Computed values

crystal  space group  system  method  average volume per atom [Å^3/atom]  experiment
K3Au3Sb2  R-3m  -  PBEsol  29.3  volume = 29.83 Å³/atom (diffraction)
Mn3B2  P4/mbm  -  r2SCAN  8.8  -
B2 PtSc  Pm-3m  -  revTPSS  17.5  volume = 17.48 Å³/atom (diffraction)
Rb2NiO2  I4/mmm  -  r2SCAN+U  22.6  volume = 22.82 Å³/atom (diffraction)
Hf3Pb3SrTeO13  R3m  NSP calculation  r2SCAN  14.6  -
NaLaC2O6  Pmc2_1  -  r2SCAN+rVV10  11.8  -
CuMn2P2O8  P-1  -  r2SCAN+U  11.8  -
Ba4FeNbO8  P21/c  -  HSE06  16.8  -
TlSeS  C2  -  r2SCAN+rVV10  28.4  -
ZnVAs2S6  C2  -  r2SCAN+rVV10  20.5  -
ZrHf2Si2  Pmc2_1  -  r2SCAN  18.2  -
ErCoB  P4/nmm  -  r2SCAN  15.2  -
Y4Sr3O9  R3  -  r2SCAN+rVV10  16.0  -
Ga4Co9Nd  I4/mcm  -  r2SCAN  13.4  -
NiCrAs2  Pnnm  -  r2SCAN  15.5  -
RbCsSe3  Cmc2_1  -  r2SCAN+rVV10  35.0  -
In3Rh4Mn  P4/mmm  -  r2SCAN  15.9  -
Ni2Ge  Pnma  -  r2SCAN  11.6  -
Pd8Fe3  C2/m  -  r2SCAN  14.3  -
Zr3Os4Ga8  Fm-3m  -  r2SCAN  15.9  -
Fe4O5  Cmcm  -  r2SCAN  9.8  volume = 9.94 Å³/atom (diffraction)
In2Cu17  R-3m  -  r2SCAN  12.9  -
NbAgF6  P4_2/mcm  -  r2SCAN+rVV10  14.2  -
HfY3N4  Cmmm  -  r2SCAN  13.7  -
Ga3Fe2Mn4  I4/mmm  -  r2SCAN  13.6  -
Ga5CoHf  P4/mmm  -  r2SCAN  15.7  -
Nd5SbTe4  I4/m  -  r2SCAN+rVV10  31.8  -
Cu3Ni2Ba  Cmcm  -  r2SCAN  16.5  -
PbRu2Ce2  Cmmm  -  r2SCAN  22.5  -
BaNi4O8  R-3m  -  r2SCAN+U  13.7  -
Sr3Cs2I8  C2/m  -  r2SCAN+rVV10  53.8  -
CrFe3As4  Pm  -  r2SCAN  14.9  -